First-principles data

With PBE+D3(BJ), we obtain for a 2D slab of ordered InSe0.5S0.5 in Cm, no. 8 (thickness of 2 layers) a theoretical band gap of 1.21 eV. With DFT-LDA, we obtain for Co4Pt3Pd intermetallic in Pmmm, no. 47 a density of states within about 0.4 eV of the Fermi level of 1.288 states/eV per atom, a spin polarisation near the Fermi level of -49.79 % and a largest spin moment on one atom of 1.764 μB. Experiment gives Ga2Te3 (zinc-blende, F-43m) a Debye temperature of 245 K (polycrystal, from elastic constants, sound velocities). Calculations on the gallium telluride Ga2Te3 in Cc, no. 9 with PET-OMAD-S (machine-learned potential) yield a shear modulus (Hill average) of 19.36 GPa, a Young's modulus (Hill average) of 46.80 GPa, a Poisson's ratio (Hill average) of 0.209, a longitudinal speed of sound in a polycrystal of 3.042 km/s, a transverse speed of sound in a polycrystal of 1.845 km/s and an elastic Debye temperature of 194.3 K. Calculations on CuPt-ordered In0.5Ga0.5P with DFT (PBE) yield a formation energy of -0.29 eV/atom. Calculations on a neutral N vacancy in MoN in P63/mmc (32-atom cell, N-rich) with LAK (remark: doubtful: it includes the strain energy of another functional's geometry) yield a formation energy of 1.35 eV. Experiment gives bulk B2MgO6Sr2 (C2/m) an optical gap of 7.21 eV (single crystal, UV cut-off edge in transmission). With PBE0@PBE, we obtain for B2MgO6Sr2 (100) in C2/m, no. 12 (thickness t = 7.9 Å) a theoretical band gap of 5.53 eV. In experiments on undoped Si (diamond cubic, Fd-3m), the band gap is 1.12 eV (300 K, absorptance spectroscopy with Tauc analysis). Calculations on a neutral H interstitial in diamond cubic Si in Fd-3m (32-atom cell) with DFT (PBEsol) yield a theoretical widest gap near the Fermi level of 0.218 eV and a theoretical gap between filled and empty levels of 0.000 eV. Calculations on ordered GaTe0.5Se0.5 in P63mc, no. 186 with PET-MAD-S 1.6+D3(BJ) (machine-learned potential) yield a volume of 27.2 Å³/atom. Calculations on the cobalt zinc oxide Co5ZnO8 in F-43m, no. 216 with MACE-MPA-0 (machine-learned potential) yield a Poisson's ratio (Hill average) of 0.328, a longitudinal speed of sound in a polycrystal of 6.347 km/s, a transverse speed of sound in a polycrystal of 3.209 km/s and an elastic Debye temperature of 496.9 K. With DFT (r2SCAN), we obtain for ClFTi (11-20) in P63/mmc, no. 194 (thickness t = 4.0 Å) a density of states within about 0.2 eV of the Fermi level of 0.394 states/eV per atom, a spin polarisation near the Fermi level of 99.98 % and a largest spin moment on one atom of 1.577 μB. Calculations on Cd5Zn5S2Te8 in P1 with hybrid DFT (HSE06) yield a theoretical widest gap near the Fermi level of 1.198 eV and a theoretical gap between filled and empty levels of 1.198 eV. With PBE+D3(BJ), we obtain for the (100) surface of MgZn5O6 in C2 (14.5 Å film) an ionization energy of 6.11 eV. With DFT (r2SCAN), we obtain for the (010) face of ruthenium vanadium oxide RuVO4 in P21/c, no. 14 (thickness t = 4.8 Å) (remark: doubtful: it includes the strain energy of another functional's geometry) a surface energy of 1.13 J/m2. With PW91, we obtain for CuPt-ordered In0.5Al0.5P (11-20) (thickness t = 6.0 Å) an electron affinity of 4.79 eV. Calculations on the (10-10) face of moncheite (PtTe2) (thickness t = 10.5 Å) with CHGNet 0.3.0 (machine-learned potential) yield a surface energy of 0.36 J/m2. Calculations on the (110) surface of Pb2OFCl in Cmme (5.3 Å film) with hybrid DFT (HSE06) yield a theoretical band gap of 4.05 eV.